When strontium zincate [R-3m, rhombohedral] is calculated with hybrid DFT (HSE06), the calculated direct gap E<sub>g</sub>,dir is 4.418 eV. As measured, SrZnO2 (Pnma) has a band gap of 3.95 eV (nanostructure, optical absorption edge).

We ran hybrid DFT (HSE06) on tetragonal LaVO4 [I41/amd] (at 1.5 GPa) and found that its calculated direct gap E<sub>g</sub>,dir is 4.627 eV.

When Ac4Se3STe2 [Cm] is calculated with hybrid DFT (HSE06), the calculated direct gap E<sub>g</sub>,dir is 3.036 eV.

When Zn<sub>4</sub>MgS<sub>4</sub>Se [Imm2, orthorhombic] is calculated with hybrid DFT (HSE06), the calculated direct gap E<sub>g</sub>,dir is 3.159 eV.

When CsKLi2ZrSe4 [P2] (-1% uniaxial strain along [100]) is calculated with DFT-LDA, the calculated direct gap E<sub>g</sub>,dir is 2.382 eV.

When Al<sub>4</sub>GaInP<sub>2</sub>As<sub>4</sub> [Cm, monoclinic] (biaxially strained by +1% in the (100) plane) is calculated with hybrid DFT (HSE06), the calculated direct gap E<sub>g</sub>,dir is 2.286 eV.

We ran DFT (r2SCAN) on VRhBa<sub>2</sub>O<sub>6</sub> [Fm-3m, cubic] (with the lattice vectors of Ba<sub>2</sub>RhTaO<sub>6</sub>) and found that its calculated direct gap E<sub>g</sub>,dir is 0.407 eV.

We ran DFT (r2SCAN) on TiO2(B) [C2/m] (+1% uniaxial strain along [010], other dimensions held) and found that its calculated direct gap E<sub>g</sub>,dir is 3.350 eV. In the lab, unstrained TiO2 (anatase, I41/amd) shows a smallest direct gap of 3.98 eV (experiment quoted from earlier work).

We ran N12-SX on Ge<sub>4</sub>SF<sub>6</sub> [R3, rhombohedral] (at 1.5 gigapascals) and found that its calculated direct gap E<sub>g</sub>,dir is 4.181 eV.

We ran DFT (PBEsol) on BeCdSe2 [P-4m2] (+0.5% biaxial strain in the (001) plane) and found that its calculated direct gap E<sub>g</sub>,dir is 1.462 eV.

We ran DSH+SOC on Ga2TaAsO8 [Cmmm] (-3.6% biaxial strain in the (010) plane) and found that its calculated direct gap E<sub>g</sub>,dir is 4.909 eV.

When KCsBr<sub>2</sub> [R-3m, rhombohedral] (at 1 gigapascals) is calculated with hybrid DFT (HSE06), the calculated direct gap E<sub>g</sub>,dir is 5.576 eV.

We ran HISS+SOC on Na<sub>3</sub>H<sub>2</sub>At [I4/mmm, tetragonal] and found that its calculated direct gap E<sub>g</sub>,dir is 4.346 eV.

We ran DFT (PBEsol) on LiKMoSe4 [I-4] and found that its calculated direct gap E<sub>g</sub>,dir is 1.391 eV.

When AlIn<sub>5</sub>P<sub>5</sub>As [P3m1, trigonal] is calculated with hybrid DFT (HSE06), the calculated direct gap E<sub>g</sub>,dir is 1.290 eV.

We ran PBEsol0 on Al<sub>3</sub>NPAs [Imm2, orthorhombic] (biaxially strained by -1% in the (001) plane) and found that its calculated direct gap E<sub>g</sub>,dir is 1.695 eV.

When Ga<sub>3</sub>InP<sub>4</sub> [R3m, rhombohedral] (with the lattice vectors of InGa<sub>3</sub>As<sub>4</sub>) is calculated with HLE17, the calculated direct gap E<sub>g</sub>,dir is 0.624 eV.

When Sr<sub>2</sub>BaO<sub>3</sub> [Immm, orthorhombic] is calculated with DD-r2SCANH, the calculated direct gap E<sub>g</sub>,dir is 4.662 eV.

When GaIn<sub>3</sub>Te<sub>2</sub>Se<sub>2</sub> [R3m, rhombohedral] (+2.25% shear, axes [1-100] and [11-20]) is calculated with optB86b-vdW (remark: doubtful: the gap is so narrow that the bands may be crossed or inverted), the calculated direct gap E<sub>g</sub>,dir is 0.228 eV.

We ran DFT (r2SCAN) on barium aluminum sulfide [Ama2, orthorhombic] and found that its calculated direct gap E<sub>g</sub>,dir is 3.963 eV. Experimentally, BaAl2S4 (cubic, Pa-3) has a band gap of 4.1 eV.

We ran r2SCAN+D3(BJ) on 3R-moly disulfide [R3m, rhombohedral] (+3% uniaxial deformation along [11-20]) and found that its calculated direct gap E<sub>g</sub>,dir is 1.664 eV.

When B20 RuGe (+1% axial strain along [110] at fixed cross-section) is calculated with B3PW91 (remark: doubtful), the calculated direct gap E<sub>g</sub>,dir is 1.063 eV. Measurements on unstrained RuGe (B20 cubic, P213) find a band gap of 0.15 eV (ceramic, electrical resistivity).

We ran DFT-LDA on hexagonal GaInO<sub>3</sub> [P6<sub>3</sub>/mmc, hexagonal] and found that its calculated direct gap E<sub>g</sub>,dir is 1.812 eV. Measurements on GaInO3 (β-Ga2O3 type, C2/m) find a band gap of 3.3 eV (approximate).

We ran ωB97X on CaSr<sub>3</sub>S<sub>4</sub> [P4/mmm, tetragonal] and found that its calculated direct gap E<sub>g</sub>,dir is 8.134 eV.

When KFrI<sub>2</sub> [R-3m, rhombohedral] (biaxially strained by +1.5% in the (0001) plane) is calculated with vdW-DF-cx, the calculated direct gap E<sub>g</sub>,dir is 3.689 eV.

We ran HSE12 on MgNaSb [P4/nmm, tetragonal] and found that its calculated direct gap E<sub>g</sub>,dir is 1.935 eV.

When Br<sub>2</sub>ICl [C2/m, monoclinic] (ε<sub>biax</sub> = +3% in the (001) plane, all other strains zero) is calculated with HSE06+D3, the calculated direct gap E<sub>g</sub>,dir is 2.305 eV, the strain energy per atom is 2.896 meV per atom and the mean in-plane stress (negative in compression) is 0.439 GPa.

When Na2ScAsS4 [P2/m] (on the lattice of Na2ScSbS4) is calculated with RS-DDH, the calculated direct gap E<sub>g</sub>,dir is 2.405 eV.

We ran DFT (PBEsol) on SnAg<sub>2</sub>GeCl<sub>6</sub> [R3, rhombohedral] and found that its calculated direct gap E<sub>g</sub>,dir is 2.793 eV.

We ran GW (G0W0 from r2SCAN) on Zn<sub>2</sub>Hg<sub>2</sub>CdSe<sub>5</sub> [I-4m2, tetragonal] (with the lattice vectors of MgHg<sub>2</sub>Zn<sub>2</sub>Se<sub>5</sub>) and found that its calculated direct gap E<sub>g</sub>,dir is 0.889 eV.

We ran DSH+SOC on LuY<sub>3</sub>Ba<sub>4</sub>O<sub>10</sub> [Cm, monoclinic] and found that its calculated direct gap E<sub>g</sub>,dir is 5.569 eV.

When Al<sub>2</sub>InP<sub>2</sub>Sb [I-4m2, tetragonal] (at 2 gigapascals) is calculated with hybrid DFT (HSE06), the calculated direct gap E<sub>g</sub>,dir is 1.695 eV.